First-principles data

When tetragonal zircon BiVO4 (space group I41/amd) is calculated with hybrid DFT (HSE06) (remark: without LO-TO splitting), the top zone-centre optical mode is 904 cm^-1. Experiment gives it a highest zone-centre phonon of 858 cm⁻¹ (Raman).

When the zirconium rhenium nitride Zr4Re2N (space group Fd-3m, #227) is calculated with DFT (r2SCAN), the formation energy per atom is -0.73 eV atom⁻¹.

When the barium yttrium palladium oxide BaY2PdO5 (space group P4/mbm, #127) is calculated with hybrid DFT (HSE06), the computed bandgap energy is 4.02 eV.

When inverse spinel Zn2SnO4 (space group Imma, #74) is calculated with hybrid DFT (HSE06), the magnetic moment per atom is 0.00 μB per atom.

When AlSn16(BF4)7F28 (space group Cm, #8) is calculated with r²SCAN+rVV10, the cell volume per atom is 15.2 Å3/atom.

When ordered Hf0.2Zr0.8C (space group R-3m, #166) is calculated with DFT (r2SCAN), the modulus of elasticity in shear is 176 GPa and the Young's modulus E is 422 GPa.

When olivine-type Mn2SiS4 (space group Pnma) is calculated with r²SCAN+rVV10, the formation energy per atom is -0.98 eV atom⁻¹.

When the (110) face of hafnium niobium nitride HfNbN2 (space group P4/mmm, #123) is calculated with DFT (r2SCAN), the γ_surf is 1.41 J/m².

When CaPb2 intermetallic (space group I41/amd, #141) is calculated with r²SCAN+rVV10, the cell volume per atom is 29.2 Å3/atom.

We ran r²SCAN+rVV10 on the scandium rhenium antimonide Sc6ReSb2 (space group P-62m, #189) and found that its formation energy per atom is -0.68 eV atom⁻¹.

When the silver hafnium zirconium oxide AgHf8Zr7O32 (space group P1, #1) is calculated with DFT (r2SCAN), the compression modulus is 208 GPa.

When the (001) surface of W15FeB16 (space group C2) is calculated with DFT (r2SCAN), the γ_surf is 2.80 J/m².

When Ge4TeS3 (space group Pmn21) is calculated with hybrid DFT (HSE06), the computed bandgap energy is 0.96 eV.

We ran DFT (r2SCAN) on CoCu47Sn16 (space group Cm) and found that its maximum local moment m_max is 1.59 μB, its net magnetization is 0.00 T, its unsigned degree of spin polarisation at EF is 0.00 % and its energy by which FM order is favored over the best competing order is -11 meV per magnetic atom.

When H(i) in tin sulfide SnS2 (space group Fd-3m, #227) is calculated with r²SCAN, against HSE06's band edges, the defect acceptor level above the valence band edge is 2.06 eV and the H⁺ interstitial formation energy at the valence band edge is -0.53 eV.

We ran r²SCAN+rVV10 on the lead iron sulfide Pb15FeS48 (space group Cm, #8) and found that its computed bandgap energy is 0.20 eV.